When the Ge2IrPt(100) surface (Pmn21, orthorhombic) (5.5 Å thick layer) is calculated with PBEsol, the surface energy σ is 1.74 J/m2.

When the (110) surface of zinc-blende InP (F-43m) (4.2 Å film) is calculated with PBE, the conduction band minimum below the vacuum level is 3.60 eV. In the lab, the (110) surface of InP (F-43m) shows an electron affinity of 4.4 eV ((110) face, derived from the photoelectric threshold).

We ran LDA on a (0001) film of niobium disilicide (thickness ≈ 13 Å, Hf substituted for the outermost Nb) and found that its work function φ is 3.83 eV.

When Nb substituting for Ta in CuTaS3 (Pnma) (1 in 8) is calculated with AM05 (remark: doubtful: it includes the strain energy of another functional's geometry), the substitution energy E_sub is 0.06 eV.

We ran PBE+D4 on AsB2In4P5 (Cm, monoclinic) (remark: doubtful: it includes the strain energy of another functional's geometry) and found that its enthalpy of mixing ΔH_mix from the Imm2 end members In2BAs3 and In2BP3 is -16.05 meV atom⁻¹.

We ran PET-OMAD-S (machine-learned potential) on ordered Al0.75Ga0.25As (Pm-3m, cubic) and found that its G_VRH is 28.54 GPa, its isotropic Young's modulus in the Voigt–Reuss–Hill (VRH) scheme is 76.86 GPa and its enthalpy of mixing ΔH_mix from the Fm-3m end members AlAs and GaAs is 1.451 meV atom⁻¹.

We ran PBE on As2Fe2K (I4/mmm, tetragonal) and found that its heat of formation is -0.29 eV/atom.

We ran r2SCAN on the Al2NiPt(100) surface (I4/mmm, tetragonal) (6.2 Å thick layer) and found that its ⟨d_NN⟩ is 2.502 Å, its extent of the slab's atomic coordinates along the surface normal is 4.361 Å and its minimum interatomic distance is 2.410 Å.

We ran PBEsol on the (010) surface of TiVSi4 (Amm2) (5.2 Å film) and found that its work function φ is 4.58 eV.

When a neutral missing aluminum atom (v_Al) (next to 8 Al, 1 Nb and 3 Ti) in Al6NbTi (C2/m, monoclinic) (24-atom simulation cell) is calculated with PBE, the N(E) within ~0.4 eV of E_F is 0.498 states/eV per atom.

When a sheet of Hf2S6Ti is calculated with optB88-vdW, the IP is 6.56 eV.

When MoB4 (Immm) is calculated with LDA (remark: doubtful: it includes the strain energy of another functional's geometry), the heat of formation is -0.21 eV/atom.

When SSeV (P63mc, hexagonal) is calculated with PW91, the N(E) within ~0.2 eV of E_F is 0.787 states/eV per atom.

When the zinc silicon nitride(11-20) surface (R3m, rhombohedral) (4.6 Å thick layer) is calculated with PBEsol, the surface energy σ is 1.55 J/m2.

When a neutral H interstitial in MoSTe (Cm) (27-atom cell, from the pure elements) is calculated with LDA (remark: doubtful: it includes the strain energy of another functional's geometry), the ΔE_f is 0.83 eV.

We ran PBEsol on the (010) surface of Bi3SbSe2Te4 (Cm) (8.6 Å film) and found that its calculated VBM–CBM gap is 0.42 eV.

When Cd substituting for In in In (Fm-3m) (1 in 27) is calculated with SevenNet-0 (machine-learned potential), the substitution energy E_sub is 0.07 eV.

We ran PBE on lanthanum copper oxyselenide (P4/nmm, tetragonal) and found that its heat of formation is -2.00 eV/atom.

We ran PBEsol on NbSi4W (P21/m, monoclinic) and found that its atomic volume is 13.9 Å³/atom.

We ran SevenNet-l3i5 (machine-learned potential) on InGaN2 (Cm) and found that its atomic volume is 13.8 Å³/atom.

When N substituting for O (site 2 of 6) in Ga4SnSiO10 (Amm2) (3.33% N) is calculated with PBEsol, the lattice constant a is 9.986 Å, the unit cell dimension b is 3.591 Å, the cell parameter along the c axis is 9.907 Å, the average of the 3 shortest interatomic distances from the doping site is 1.926 Å and the per-atom volume change ΔV/V_0 is 1.008 %.

We ran PBE on Al4AsBi3O12 (R3m, rhombohedral) and found that its hole conductivity effective mass (directional harmonic mean) is 1.512 m_0 and its enthalpy of mixing ΔH_mix from the R3m end members BiAlO3 and AsAlO3 is 8.812 meV atom⁻¹.

We ran PBE on Mo2NbTi (C2/m, monoclinic) and found that its N(E) within ~0.4 eV of E_F is 1.038 states/eV per atom.

We ran mBJ on tetragonal silver niobate and found that its calculated VBM–CBM gap is 0.97 eV. In experiments on AgNbO3 (phase not stated), the band gap is 2.9 eV.